{"compound": "PdBa2O3", "space_group": "Immm", "lab value": "volume 17.39 Å³/atom (diffraction)", "method": "r²SCAN+rVV10", "cell volume per atom [Å3/atom]": 17.3}
{"compound": "Mg3Cd8BeTe12", "space_group": "P1", "method": "HSEsol", "calculated E_gap with SO coupling [eV]": 1.77, "mass per unit volume [g/cm³]": 5.35, "energy above the convex hull of competing phases [meV per atom]": 14}
{"compound": "NaInS2", "space_group": "Pna21", "lab value": "NaInS2 (R-3m): band gap 2.3 eV", "method": "HSE06 hybrid DFT", "calculated VBM–CBM gap [eV]": 3.17}
{"compound": "(11-20) AlScCO surface", "space_group": "P6_3mc", "method": "band alignment in G0W0 (on r²SCAN's bands)", "E_vac − E_VBM at the G0W0 level [eV]": 4.99, "depth of the G0W0 quasiparticle conduction band edge below the vacuum level [eV]": 2.41}
{"compound": "CuCa2O2Br2", "space_group": "I4/mmm", "method": "r²SCAN+rVV10", "modulus of elasticity in shear [GPa]": 32, "elastic modulus (E) [GPa]": 78}
{"compound": "ordered Ta2.5Nb0.5C2", "space_group": "C2/m", "method": "r2SCAN meta-GGA", "average vacancy-set energy [eV]": 2.50}
{"compound": "NbWS4", "space_group": "Pm", "method": "r²SCAN+D4", "mass per unit volume [g/cm³]": 5.95, "energy above the convex hull of competing phases [meV per atom]": 14, "N(EF) [per eV per atom]": 0.36}
{"compound": "Ag3Pr2CsTe5", "space_group": "Cmcm", "method": "HSE06 hybrid DFT", "remark": "4f levels left out", "calculated VBM–CBM gap [eV]": 1.54}
{"compound": "AlSiP3", "space_group": "Pnma", "method": "r²SCAN+rVV10", "mass per unit volume [g/cm³]": 2.78, "energy above the convex hull of competing phases [meV per atom]": 6, "atomisation energy per atom [eV/atom]": 4.23}
{"compound": "K2HgGeTe4", "space_group": "I-42m", "system": "(211) surface", "method": "r²SCAN+rVV10", "surface energy [J m-2]": 0.36}
{"compound": "Si2Te", "space_group": "Cmcm", "method": "r²SCAN+D4", "exfoliation energy [meV/Å²]": 16.4, "exfoliation energy per unit area without the van der Waals term [meV/Å²]": 5.97}
{"compound": "Ti7NbS24", "space_group": "Cm", "method": "r²SCAN+rVV10", "mass per unit volume [g/cm³]": 3.34, "energy above the convex hull of competing phases [meV per atom]": 1, "atomisation energy per atom [eV/atom]": 4.71}